| formula | symmetry | system | functional | remark | result | measured |
|---|---|---|---|---|---|---|
| Ba2ZnO2Br2 | C2/m | - | DFT (PBEsol) | - | isotropic shear modulus μ (Hill approximation) 17.81 GPa; Young's modulus E in the Hill approximation 46.28 GPa; ν (Hill average) 0.299; longitudinal sound speed in the polycrystalline material 3.443 km s⁻¹; transverse sound velocity v_t of the polycrystalline aggregate 1.843 km s⁻¹ | - |
| MgAs2O6 | C2/m | - | hybrid DFT (HSE06) | - | V/N 12.6 A^3/atom | - |
| Al2Ga2P2BiSb | Pmm2 | - | DFT (PBEsol) | - | V/N 24.9 A^3/atom | - |
| NbSiC | P4/nmm | - | HISS | - | average DOS within approximately ±0.2 eV of the Fermi level 0.387 states/eV per atom | - |
| W3NbC4 (tungsten niobium carbide) | P-6m2 | - | mBEEF | - | average DOS within approximately ±0.2 eV of the Fermi level 0.304 states/eV per atom | - |
| CaAuO2 (calcium gold oxide) | C2/m | using the SrAuO2 cell parameters | hybrid DFT (HSE06) | - | computed minimum vertical band gap 2.744 eV | - |
| CsHSe | P21/m | - | MACE-MPA-0 (machine-learned potential) | doubtful: it relaxed to a cell whose proportions differ from the given one's by over 8%; without LO-TO splitting | highest Γ-point phonon frequency 2277 cm-1 | - |
| Sr3BN3 | P4/mmm | using the Ca3BN3 cell parameters | hybrid DFT (HSE06) | - | computed bandgap energy 1.38 eV | - |
| NiCN2 | R-3m | biaxially strained by -4.5% in the (0001) plane | DFT (LDA) | - | maximum site-projected spin moment 1.018 μB | - |
| Sr2ZnO3 (strontium zinc oxide) | Immm | - | DFT (PBEsol) | - | V/N 14.7 A^3/atom | - |
| 1T-NbTe2 | P-3m1 | -1% [1-100] uniaxial strain | r2SCAN+D3(BJ) | - | a-axis length 3.663 Å; lattice parameter c 6.873 Å; theoretical density 7.196 g/cm3; avg. NN distance r_NN 2.790 Å; shortest Nb–X distance (X in the first shell) 2.790 Å; longest center-to-vertex distance in the Nb coordination polyhedron 2.796 Å | NbTe2 (P-3m1): a = 3.66 Å (nanostructure); unstrained NbTe2 (hexagonal): density = 7.6 g/cm³ (298 K) |
| H3BOF4 | P-1 | pressurized to 1.5 GPa | HSE06+D3(BJ) | - | computed minimum vertical band gap 10.48 eV | - |